Calculations on MgZn₂O₃ (No. 119) (-1% (001) biaxial strain) with PET-OMat-S (machine-learned potential) yield an average volume per atom of 12.3 Å3/atom.

Calculations on Li2CdSiSe4 (I-4) (-0.8% uniaxial strain along [100]) with DFT (PBEsol) yield an average volume per atom of 23.8 Å3/atom.

Calculations on RbCrS₂ (No. 160) with HSE06 hybrid DFT yield an average volume per atom of 21.6 Å3/atom.

With PET-OMAD-S+D3(BJ) (machine-learned potential), we obtain for ordered Mg₀.₅Hg₀.₅SnAs₁.₅P₀.₅ (No. 1) an average volume per atom of 26.1 Å3/atom.

Calculations on YInTe₂ (No. 166) with WC yield an average volume per atom of 31.9 Å3/atom.

Calculations on Au₄PdSn₃ (No. 25) with HSE06 hybrid DFT yield an average volume per atom of 21.6 Å3/atom.

Calculations on BaSiN₂ (No. 122) with r2SCAN meta-GGA yield an average volume per atom of 14.4 Å3/atom. Experimentally, BaSiN2 (Cmce) has a volume of 15.09 Å³/atom (150 K, diffraction).

With DFT-LDA, we obtain for BaSrSn (No. 216) an average volume per atom of 43.0 Å3/atom.

Calculations on Ba2Ir (P63mc) with optB88-vdW (remark: doubtful: it relaxed to a cell whose proportions differ from the given one's by over 8%) yield an average volume per atom of 40.7 Å3/atom.

Calculations on ordered K₀.₂Na₀.₈Cl (No. 166) with DFT (PBEsol) yield an average volume per atom of 23.5 Å3/atom.

With rVV10, we obtain for As₄Se₃SCl₄ (No. 8) an average volume per atom of 24.8 Å3/atom.

With DFT (PBEsol), we obtain for Sr₂Y₃ScO₈ (No. 31) an average volume per atom of 13.7 Å3/atom.

Calculations on Ti₃Ta₂NbCu₃Ru₃ (No. 35) with r²SCAN+rVV10 yield an average volume per atom of 14.7 Å3/atom.

With DFT-LDA, we obtain for ordered Ba₀.₅Ca₀.₅RhGe (No. 99) an average volume per atom of 22.4 Å3/atom.

With SCAN, we obtain for Sc₃RuGa₂Al₃ (No. 189) an average volume per atom of 17.4 Å3/atom.

With PET-OMat-S+D3(BJ) (machine-learned potential), we obtain for Li2AcBSe3S (Cm) an average volume per atom of 20.0 Å3/atom.

With PET-OMAD-S (machine-learned potential), we obtain for YAuTe₂ (No. 166) an average volume per atom of 35.8 Å3/atom.

Calculations on L12 Mn3Ge (Pm-3m) (+1.2% uniaxial strain along [001]) with DFT (PBEsol) yield an average volume per atom of 11.6 Å3/atom.

Calculations on NaCaP (No. 216) with r2SCAN meta-GGA yield an average volume per atom of 25.7 Å3/atom.

With MACE-MPA-0 (machine-learned potential), we obtain for FeB-type HfSi (Pnma) (+1.5% biaxial strain in the (100) plane) an average volume per atom of 17.3 Å3/atom. In the lab, unstrained HfSi (Pnma) shows a volume of 16.97 Å³/atom (diffraction).

Calculations on α-TiAu (under uniaxial strain of +2.4% in the [001] direction) with rMS-RPBEl yield an average volume per atom of 16.9 Å3/atom. As measured, unstrained TiAu (Pm-3m) has a volume of 17.23 Å³/atom (diffraction).

With DFT-LDA, we obtain for CsRbTeF₆ (No. 143) an average volume per atom of 17.4 Å3/atom.

Calculations on ordered MgAl₁.₅In₀.₅Se₄ (No. 166) with r2SCAN meta-GGA yield an average volume per atom of 23.2 Å3/atom.

With SevenNet-l3i5 (machine-learned potential), we obtain for La₂Pt₄ZnAg₃ (No. 21) (+2% (100) biaxial strain) an average volume per atom of 21.2 Å3/atom.